Computed values

Within DFT (r2SCAN), orthorhombic Mg<sub>2</sub>Pd<sub>5</sub>Cu [Pbam, no. 55] is found to have a volume of 14.8 Å³/atom. monoclinic Pd<sub>8</sub>Ga<sub>2</sub>Se [C2/m, no. 12] was studied in DFT (r2SCAN), where its volume equals 15.3 Å³/atom. orthorhombic Sr<sub>3</sub>Ag<sub>2</sub>Sn<sub>2</sub> [Pbcm, no. 57] was studied in DFT (r2SCAN), where its volume equals 29.9 Å³/atom. Within r²SCAN+rVV10, NaTlReBr6 [P-31c] is found to have a volume of 32.6 Å³/atom. Within DFT (r2SCAN), rhombohedral PbMn<sub>4</sub>S<sub>8</sub> [R-3m, no. 166] is found to have a volume of 22.2 Å³/atom. Within DFT (r2SCAN), monoclinic Li<sub>3</sub>CdGa [P2<sub>1</sub>/m, no. 11] is found to have a volume of 16.6 Å³/atom. orthorhombic FeNi<sub>5</sub>Pd<sub>12</sub> [Cmmm, no. 65] was studied in DFT (r2SCAN), where its volume equals 13.7 Å³/atom. monoclinic SrCa<sub>8</sub>Ir<sub>2</sub> [C2/m, no. 12] was studied in DFT (r2SCAN), where its volume equals 34.7 Å³/atom. Pt8Ag [I4/mmm] was studied in DFT (r2SCAN), where its volume equals 15.4 Å³/atom. Within DFT (r2SCAN), monoclinic Ac<sub>3</sub>Re<sub>2</sub>O<sub>10</sub> [C2/m, no. 12] is found to have a volume of 14.2 Å³/atom. Within r²SCAN+rVV10, trigonal MgScGaCl<sub>6</sub> [P-31c, no. 163] is found to have a volume of 25.6 Å³/atom. Within r²SCAN+U+rVV10, CaMn2I6 [P-31m] is found to have a volume of 36.2 Å³/atom. orthorhombic Li<sub>3</sub>Au<sub>3</sub>Zn<sub>2</sub> [Immm, no. 71] was studied in DFT (r2SCAN), where its volume equals 14.8 Å³/atom. Within DFT (r2SCAN), trigonal PaO<sub>2</sub>F [P3m1, no. 156] is found to have a volume of 14.3 Å³/atom. triclinic CuSn(NH<sub>3</sub>)<sub>2</sub>(OH)<sub>6</sub> [P-1, no. 2] was studied in r²SCAN+rVV10, where its volume equals 7.5 Å³/atom. Experimentally, it has a volume of 7.88 Å³/atom (diffraction). monoclinic Ca<sub>2</sub>Ag<sub>3</sub>Al<sub>2</sub> [C2/m, no. 12] was studied in DFT (r2SCAN), where its volume equals 22.0 Å³/atom. Within DFT (r2SCAN), orthorhombic YRuAl [Pbcm, no. 57] is found to have a volume of 19.5 Å³/atom. Within r²SCAN+rVV10, Rb2AgInCl6 double perovskite [Fm-3m] is found to have a volume of 27.6 Å³/atom. Within DFT (r2SCAN), rhombohedral CuZnS<sub>2</sub> [R3m, no. 160] is found to have a volume of 18.4 Å³/atom. Within DFT (r2SCAN), monoclinic LaTaON<sub>2</sub> [P2<sub>1</sub>/c, no. 14] is found to have a volume of 13.2 Å³/atom. tetragonal La<sub>6</sub>PdZn [I4/mmm, no. 139] was studied in DFT (r2SCAN), where its volume equals 31.9 Å³/atom. Within DFT (r2SCAN), orthorhombic MoPdPt [Pnma, no. 62] is found to have a volume of 15.0 Å³/atom. monoclinic K<sub>3</sub>BaPu<sub>2</sub>O<sub>9</sub> [Cm, no. 8] was studied in DFT (r2SCAN), where its volume equals 17.1 Å³/atom. trigonal Cu<sub>8</sub>In<sub>3</sub>Sn [P3m1, no. 156] was studied in DFT (r2SCAN), where its volume equals 14.8 Å³/atom. tetragonal La<sub>12</sub>MgIn<sub>3</sub> [P4/mmm, no. 123] was studied in DFT (r2SCAN), where its volume equals 33.0 Å³/atom. Within DFT (r2SCAN), orthorhombic HfFe<sub>2</sub>Al<sub>10</sub> [Cmcm, no. 63] is found to have a volume of 14.7 Å³/atom. tetragonal Sr<sub>2</sub>MnIr<sub>3</sub>Ge<sub>4</sub> [P-4m2, no. 115] was studied in DFT (r2SCAN), where its volume equals 19.1 Å³/atom. trigonal KCaPuBr<sub>6</sub> [P-31c, no. 163] was studied in r²SCAN+U, where its volume equals 37.9 Å³/atom. rhombohedral CaPtAl<sub>4</sub>Ge<sub>2</sub> [R-3m, no. 166] was studied in DFT (r2SCAN), where its volume equals 19.8 Å³/atom. Within DFT (r2SCAN), Mn2FeRuN4 [P1] is found to have a volume of 10.9 Å³/atom. Within DFT (r2SCAN), monoclinic Zn<sub>2</sub>GaAl<sub>2</sub> [C2/m, no. 12] is found to have a volume of 16.3 Å³/atom. Within r²SCAN+rVV10, orthorhombic Cs<sub>2</sub>BeHfTe<sub>4</sub> [Fddd, no. 70] is found to have a volume of 40.2 Å³/atom.